Calculated properties

Task: estimate the DFT (PBEsol) result for tetragonal zirconium titanate (No. 119) ((001)-plane biaxial strain: -1%).
Answer: lowest optical phonon at the zone centre (negative if imaginary) -94.97 cm⁻¹

Task: estimate the DFT (LDA) result for hexagonal Bi1 Nb1 Se4 (No. 187).
Answer: formation energy -0.36 eV per atom

Q: What does r²SCAN+D3(BJ) give for monoclinic Ge1 Mg2 O6 Sn1 (No. 9) ((100)-plane biaxial strain: +1%)?
A: The hole mass (harmonic mean over directions) is 5.075 m_e.

Q: What does DFT (PBEsol) give for an atomically thin sheet of Ge1 Sb2 Se1 Te3 (uniaxially strained in-plane by +2.4%, normal to a shortest lattice vector)?
A: The energy relative to the unstrained cell is 3.136 meV/atom.

Q: What does DFT (PBE) give for orthorhombic Ga1 H6 Nb1 Zr2 (No. 38) (under 1.5 GPa)?
A: The density of states within about 0.2 eV of the Fermi level is 0.367 states/eV per atom.

Task: estimate the DFT (r2SCAN) result for tetragonal Si11 Sn1 (No. 115) ((001)-plane biaxial strain: +2%) (remark: without LO-TO splitting).
Answer: highest zone-center phonon frequency 490 cm⁻¹

Task: estimate the DFT (PBEsol) result for GeSn4 (R-3m).
Answer: elastic constant C44 20.89 GPa

Q: What does HSE06@PBE give for LuH3O3 (P63) (+3% biaxial strain in the (11-20) plane)?
A: The calculated smallest direct gap is 5.642 eV.

Q: What does r²SCAN+rVV10 give for trigonal Re2 Se1 Ta2 Te7 (No. 156) (under 3 GPa)?
A: The volume is 24.3 Å³ per atom.

Task: estimate the DFT (PBEsol) result for MgAgAs-type LuNiSb.
Answer: volume 19.7 Å³ per atom
In the lab, it shows a volume of 20.04 Å³/atom (diffraction).

Task: estimate the DFT (r2SCAN) result for tetragonal Ge1 O8 Zr3 (No. 123).
Answer: volume 10.6 Å³ per atom
When Ge1 O8 Zr3 (I-42m) is measured, the volume is 10.91 Å³/atom (diffraction).

Q: What does DFT (PBEsol) give for orthorhombic Ge5 Sn3 (No. 25)?
A: The calculated band gap is 0.00 eV.

Task: estimate the DFT (PBE) result for TaW2MoN4 (P-3m1) (-2.4% biaxial strain in the (0001) plane, other dimensions held).
Answer: density of states within about 0.2 eV of the Fermi level 0.399 states/eV per atom

Q: What does DFT (PBEsol) give for NaMg14V (P-6m2) (-0.8% biaxial strain in the (0001) plane)?
A: The volume is 22.0 Å³ per atom.

Task: estimate the DFT (PBEsol) result for orthorhombic Al1 Mo3 Nb3 Pt1 (No. 25).
Answer: calculated band gap 0.00 eV

Task: estimate the DFT (PBEsol) result for monoclinic Ge7 Si9 (No. 6).
Answer: lattice constant a 7.836 Å, lattice constant b 3.923 Å, lattice constant c 11.74 Å, density 3.713 g/cm³, mean distance to the nearest neighbour 2.377 Å and β of the conventional cell 109.5 °

Q: What does optB88-vdW give for an atomically thin sheet of Mo1 Re1 S4 (ε_biax = -1.6% in plane)?
A: The density of states within about 0.2 eV of the Fermi level is 0.505 states/eV per atom.

Task: estimate the DFT (LDA) result for NbCr2Si6 (C222) (+2% biaxial strain in the (001) plane, other dimensions held).
Answer: density of states within about 0.2 eV of the Fermi level 0.446 states/eV per atom

Q: What does MACE-MPA-0 (machine-learned potential) give for Fe2CoNi (P4/mmm) (remark: doubtful: it relaxed to a cell whose proportions differ from the given one's by over 8%)?
A: The volume is 11.7 Å³ per atom.

Task: estimate the DFT (PBEsol) result for orthorhombic yttrium oxide (No. 60).
Answer: calculated smallest direct gap 4.282 eV
Experimentally, Y2O3 (Ia-3) has a band gap of 5.8 eV.

Task: estimate the DFT (PBEsol) result for orthorhombic Al1 As1 In3 P3 (No. 39).
Answer: volume 24.6 Å³ per atom

Q: What does PBE+D3 give for Al2PAs (R3m)?
A: The formation energy is -0.55 eV per atom.

Q: What does DFT (PBEsol) give for rhombohedral C3 Ge2 Pb5 (No. 160)?
A: The density of states within about 0.2 eV of the Fermi level is 0.279 states/eV per atom.

Q: What does PET-OMat-S (machine-learned potential) give for La2NiO4 (Fmmm) (-1.2% biaxial strain in the (110) plane)?
A: The energy relative to the unstrained cell is 2.798 meV/atom and the mean in-plane stress, positive in tension is -2.789 GPa.